## ordered Ga₀.₂Al₀.₈P (I4̄m2), +0.5% equibiaxial strain in (001)
DFT-HSE06 results
computed minimum vertical band gap: 2.364 eV

## hieratite (potassium hexafluorosilicate), +1.6% uniaxial strain parallel to [001]
HSE06@PBE results
computed minimum vertical band gap: 9.387 eV
expt.: unstrained K2SiF6 (Fm-3m): optical gap 9.6 eV (powder, 7.3 K, exciton peak in synchrotron VUV luminescence excitation spectrum)

## Ti₃Sr₂BaO₉ (Cmmm)
DFT-PBEsol results
remark: doubtful: it includes the strain energy of another functional's geometry
formation enthalpy: -3.26 eV atom⁻¹

## hexagonal boron nitride, +1.6% [112̄0] uniaxial strain, lateral dimensions fixed
GW (G0W0 from PBE) results
computed band-gap energy: 4.97 eV
expt.: unstrained BN (hexagonal, P63/mmc): band gap 6.4 eV (approximate)